Simulation summary

According to r²SCAN, CuO4Sr2 (space group No. 139) has a bulk modulus B of 121 GPa.

At the r²SCAN level, MgAg12In3 (space group P4/mmm) shows a bulk modulus B of 92 GPa.

At the r²SCAN level, La8PdZn2 (space group No. 12) shows a bulk modulus B of 37 GPa.

According to r²SCAN, PbFCl-type strontium fluorobromide has a bulk modulus B of 42 GPa. When SrBrF (P4/nmm) is measured, the bulk modulus is 52 GPa.